| crystal | space group | case | method | remark | result | experiment |
|---|---|---|---|---|---|---|
| TaNbN | P4/nmm | - | GGA-PBEsol | - | c33 430.5 GPa; c44 95.62 GPa | - |
| CsCuCl3 | C2221 | +1% (001) biaxial strain | GGA-PBEsol | doubtful | conduction-band effective mass 4.12 mₑ | - |
| ZrW3S8 | Pmm2 | - | PBE+D3(BJ) | - | D(E) averaged from about 0.4 eV below to about 0.4 eV above E_F 0.280 states/eV per atom | - |
| TiTaN2 | P-6m2 | at p = 8 GPa | WC | - | D(E) averaged from about 0.2 eV below to about 0.2 eV above E_F 0.415 states/eV per atom; mean carrier speed at the Fermi energy 4.043 10⁵ m/s | - |
| HgP2 | P43212 | - | PET-OMat-S (machine-learned potential) | - | mean atomic volume 23.8 Å³/atom | - |
| BaSrNb2O6 | Fm-3m | - | GGA-PBE | - | D(E) averaged from about 0.2 eV below to about 0.2 eV above E_F 0.265 states/eV per atom | - |
| SiSn | R3m | - | PET-MAD-S 1.6 (machine-learned potential) | - | mean atomic volume 27.2 Å³/atom | - |
| SiGe3O8 | Immm | - | HSE06@PBE | - | calculated band gap 3.75 eV | - |
| CdI2 | - | 2D sheet | GGA-PBE | without LO-TO splitting | maximum zone-center phonon frequency (no LO-TO splitting) 140 cm-1 | - |
| rock-salt LiCl | Fm-3m | - | PBE+D3 | - | mean atomic volume 16.5 Å³/atom | volume 17.00 Å³/atom (diffraction) |
| Ti3MoAl8 | Amm2 | uniaxially strained by -0.75% along [100] | LDA | - | D(E) averaged from about 0.4 eV below to about 0.4 eV above E_F 0.567 states/eV per atom | - |
| TaNb3VN5 | Cm | -3.6% (001) biaxial strain | r²SCAN | - | mean atomic volume 9.9 Å³/atom | - |